DFT results

ordered Cu<sub>2</sub>Sn<sub>0.5</sub>Ge<sub>0.5</sub>Te<sub>3</sub> (Cm, monoclinic) (uniaxial strain ∥ [010]: +1%) was studied in DFT-PBEsol, where its density of electronic states g(E) within roughly 0.4 eV on either side of the Fermi level equals 0.243 states/eV per atom, its strain energy E<sub>s</sub> equals 0.538 meV/atom and its uniaxial stress σ (positive in tension) equals 0.649 GPa. Within EAM (force field), Au<sub>3</sub>Ta<sub>5</sub> (P4/mmm, tetragonal) (remark: doubtful: it relaxed to a cell whose proportions differ from the given one's by over 8%) is found to have an atomic volume of 18 Å3/atom. Within HSE06+D3, C<sub>10</sub>H<sub>6</sub>Se<sub>2</sub> (P-1, triclinic) is found to have a computed minimum vertical band gap of 3.205 eV and a m<sub>h</sub>* (harmonic average over directions) of 2.447 m_e. Within rev-vdW-DF2, S<sub>5</sub>TaTe<sub>3</sub>W<sub>3</sub> (P3m1, trigonal) is found to have a formation energy per atom of -0.6 eV per atom. Within hybrid DFT (HSE06), Fe3Ni4 (R3) is found to have a computed bandgap of 0.0 eV. Ba<sub>2</sub>CuPd<sub>3</sub>Zn<sub>4</sub> (C222, orthorhombic) (+2% strain along the [100] axis, no transverse cell relaxation) was studied in DFT (r2SCAN), where its density of electronic states g(E) within roughly 0.2 eV on either side of the Fermi level equals 0.414 states/eV per atom, its strain energy E<sub>s</sub> equals 1.808 meV/atom and its uniaxial stress σ (positive in tension) equals 1.399 GPa. Within DFT-PBEsol, HfZr3P4 (P-6m2) (P-6m2 order with 15% unlike pairs) is found to have an atomic volume of 18 Å3/atom. Within MACE-MPA-0 (machine-learned potential), Mg2TiPN4 (Fmm2) is found to have an atomic volume of 12 Å3/atom. CrFe<sub>4</sub>Rh (F-43m, cubic) was studied in DFT-PBEsol (remark: doubtful), where its formation energy per atom equals 0.0 eV per atom. SnPtS4 (P3m1) was studied in r2SCAN+rVV10, where its m<sub>h</sub>* (harmonic average over directions) equals 1.223 m_e, its G<sub>H</sub> equals 26.31 GPa, its Hill Young's modulus E<sub>H</sub> equals 65.55 GPa, its elastic stiffness coefficient c<sub>11</sub> equals 166.2 GPa and its elastic stiffness coefficient c<sub>12</sub> equals 47.86 GPa. Within DFT-PBEsol, ordered Cd<sub>0.25</sub>Zn<sub>0.75</sub>Se<sub>0.5</sub>Te<sub>0.5</sub> (R3m, rhombohedral) is found to have a m<sub>h</sub>* (harmonic average over directions) of 0.183 m_e. Within SevenNet-l3i5 (machine-learned potential), Y4CGa2 (I4/mmm) (remark: doubtful: it relaxed to a cell whose proportions differ from the given one's by over 8%) is found to have a min. optical phonon freq. at Γ (imag. as negative) of -74.98 cm-1. Within DFT (r2SCAN), CoF<sub>6</sub>Pt (P-31c, trigonal) is found to have a magnetic moment per atom of 0.4 μB/atom. Within hybrid DFT (HSE06), Mg<sub>2</sub>MnN<sub>3</sub> (P-1, triclinic) (-3% strain along the [001] axis, no transverse cell relaxation) (remark: doubtful: the k-points may have missed a band edge, or a crossing of bands) is found to have a computed bandgap of 2.1 eV. Within DFT (r2SCAN), HfRu<sub>5</sub>Si<sub>4</sub> (P4/mmm, tetragonal) is found to have an atomic volume of 13 Å3/atom. ordered AlZrSe<sub>1.5</sub>S<sub>1.5</sub> (Pm, monoclinic) (with the lattice vectors of Sc<sub>2</sub>Zr<sub>2</sub>Se<sub>3</sub>S<sub>3</sub>) was studied in r2SCAN+SOC, where its density of electronic states g(E) within roughly 0.2 eV on either side of the Fermi level equals 0.344 states/eV per atom. HfNb<sub>4</sub> (C2/m, monoclinic) (with the lattice vectors of TiNb<sub>4</sub>) was studied in DFT (r2SCAN), where its average nearest-neighbor distance ⟨d<sub>NN</sub>⟩ equals 2.800 angstrom and its avg. NN distance at the Hf site (14 neighbors) equals 3.042 angstrom. Within PET-OMAD-S (machine-learned potential), CdTiO3 (Pnma) is found to have an atomic volume of 11 Å3/atom. In experiments on CdTiO3 (Pna21), the volume is 11.03 Å³/atom (diffraction). RuNi3Cu4 (Cmm2) (+1.12% shear strain between [010] and [100]) was studied in DFT-PBEsol, where its average nearest-neighbor distance ⟨d<sub>NN</sub>⟩ equals 2.465 angstrom, its shortest Ru nearest-neighbour distance equals 2.443 angstrom and its longest Ru bond length in the first coordination shell equals 2.595 angstrom. Within DFT (r2SCAN), NiTiY (Pnma, orthorhombic) is found to have an atomic volume of 19 Å3/atom. Within HSE12s, F<sub>4</sub>La<sub>2</sub>SrTe<sub>2</sub> (I4/mmm, tetragonal) is found to have a computed minimum vertical band gap of 1.311 eV. B<sub>6</sub>Mn<sub>23</sub> (Fm-3m, cubic) (pressurized to 1.5 GPa) was studied in SevenNet-l3i5 (machine-learned potential), where its incompressibility equals 266 GPa. Within DFT-PBEsol, Ga2AlBP3Sb (P3m1) (-0.75% biaxial strain in the (0001) plane) is found to have an atomic volume of 20 Å3/atom. Within MACE-MPA-0 (machine-learned potential), AsCsIn (C2/m, monoclinic) (remark: without LO-TO splitting) is found to have a highest-frequency Γ mode without LO–TO splitting of 158 cm-1.